| Formula | Space group | Case | Method | Remark | Result | measured |
|---|---|---|---|---|---|---|
| ZnInGe | F-43m | fixed LiInGe cell | DFT-PBE | - | computed E_gap 0.0 eV | - |
| Ti2VS4Se2 | P3m1 | biaxially strained by -1% in the (0001) plane | DFT (LDA) | - | density of states within about 0.2 eV of the Fermi energy 0.481 states/eV per atom; spin polarization near the Fermi level 2.09 %; max. atomic spin moment ms 0.426 Bohr magnetons | - |
| half-Heusler TaFeSb | - | -1.5% [110] uniaxial strain | DFT-PBE | - | density 11.35 g/cm3; ⟨dNN⟩ 2.556 Å; minimum first-shell coordination distance d_min of Ta 2.552 Å; maximum distance from Ta to its first-shell neighbors 2.594 Å; avg. transverse strain εT 0.466 % | - |
| zinc metasilicate | C2/m | -2.25% [010] uniaxial strain | PW91 | - | CBM effective mass 0.32 m₀ | - |
| beta-Si3N4 | P63/m | - | PET-OMat-S (machine-learned potential) | - | Voigt–Reuss–Hill shear modulus 117.8 GPa; Young's modulus (Voigt–Reuss–Hill average) 302.1 GPa; elastic modulus C11 399.9 GPa; elastic modulus C12 174.9 GPa; elastic modulus C13 106.3 GPa; elastic modulus C33 507.1 GPa | shear modulus = 120 GPa (ceramic, 298 K, hot-pressed with MgO sintering aid), Young's modulus = 304 GPa (β, ceramic, sintered), C11 = 438 GPa (β, ceramic, single-crystal constants from X-ray elastic constants via Kröner model, gas-pressure sintered, X-ray diffraction sin²ψ), C12 = 195 GPa (β, single crystal), C13 = 120 GPa (β), C33 = 600 GPa (β) |
| ZnNi2O4 | Fd-3m | - | DFT (LDA) | doubtful: it includes the strain energy of another functional's geometry | formation energy -1.3 eV/atom | - |
| ordered TiS0.5Se1.5 | - | 2D sheet, in-plane uniaxial ε = +1.5%, ⊥ shortest lattice translation | GFN1-xTB (tight binding) | - | density of states within about 0.2 eV of the Fermi energy 0.400 states/eV per atom; strain energy 0.792 meV/atom; uniaxial membrane stress (negative in compression) 0.528 N/m | - |
| ordered Ta0.5Nb0.5C | P4/mmm | biaxially strained by +0.75% in the (110) plane | DFT-PBEsol | - | density of states within about 0.2 eV of the Fermi energy 0.336 states/eV per atom; average Fermi velocity 8.567 10⁵ m/s; strain energy 2.703 meV/atom; average in-plane stress (σxx + σyy)/2 (tensile > 0) 6.010 GPa | - |
| CuVSSe | Pmm2 | - | DFT (LDA) | - | total magnetic moment per atom 0.5 μB/atom | - |
| ZnPbZr2S6 | Pmm2 | - | HSE06@PBE | - | computed E_gap 2.2 eV | - |
| YSc2InN4 | I-4m2 | -3% [001] uniaxial strain | DFT-PBEsol | - | unit-cell edge length a 4.667 Å; unit-cell parameter c 8.964 Å; density 5.949 g/cm3; ⟨dNN⟩ 2.200 Å; minimum first-shell coordination distance d_min of In 2.328 Å; maximum distance from In to its first-shell neighbors 2.335 Å | - |
| CdMnTe2 | P4/mmm | - | DFT-PBEsol | not the ground state | V/N 25 Å³ per atom | - |
| hexagonal diamond (carbon) | - | - | r2SCAN+rVV10 | - | ΔE (vs. R-3m phase) 88.93 meV/atom | - |
| HfPtSe4 | C2/m | -1.5% biaxial strain in the (100) plane, other dimensions held | r2SCAN+D3(BJ) | - | ⟨dNN⟩ 2.557 Å; minimum first-shell coordination distance d_min of Se 2.532 Å; maximum distance from Se to its first-shell neighbors 2.653 Å | - |
| ordered Ga0.75Al0.25N | Pmc2_1 | - | HSE06@PBE | - | computed lowest direct bandgap 3.471 eV | Ga0.75Al0.25N (alloy, P63mc): band gap = 3.95 eV (film, 106 nm, 300 K, spectroscopic ellipsometry) |
| NiFe | R-3m | -1% [11-20] uniaxial strain | DFT-PBE | - | density of states within about 0.2 eV of the Fermi energy 0.905 states/eV per atom; average Fermi velocity 3.449 10⁵ m/s; spin polarization near the Fermi level -43.85 %; max. atomic spin moment ms 2.398 Bohr magnetons | unstrained Fe0.5Ni0.5 (alloy, Fm-3m): ordered moment = 2.6 μB (for Fe, neutron diffraction and magnetometry) |
| WMoS2Se2 | Pm | biaxially strained by +2% in the (001) plane, cell otherwise fixed | PBE+D3(BJ) | - | ⟨dNN⟩ 2.460 Å; minimum first-shell coordination distance d_min of S 2.418 Å; maximum distance from S to its first-shell neighbors 2.423 Å | - |
| HfSi2N4 | Pm | -1% uniaxial strain along [010] | DFT (LDA) | - | V/N 12 Å³ per atom | - |
| VWGe2Si2 | P4/mmm | +1% biaxial strain in the (001) plane | DFT (r2SCAN) | - | strain perpendicular to the (001) plane -0.403 % | - |
| RbKCo2O4 | P-1 | - | DFT (r2SCAN) | - | total magnetic moment per atom 0.0 μB/atom | - |
| K2AgBiI6 | Fm-3m | - | HSE06@PBE | - | computed E_gap 1.3 eV | - |
| TaVS5 | I4mm | at 3 GPa | DFT-PBEsol | - | V/N 29 Å³ per atom | - |
| lead tellurite | P2_1/m | +2% axial strain along [010] at fixed cross-section | DFT (r2SCAN) | - | computed lowest direct bandgap 2.855 eV | - |
| hexagonal-diamond germanium | - | biaxially strained by +1.2% in the (0001) plane | GFN1-xTB (tight binding) | - | strain energy 3.076 meV/atom; average in-plane stress (σxx + σyy)/2 (tensile > 0) 1.660 GPa | - |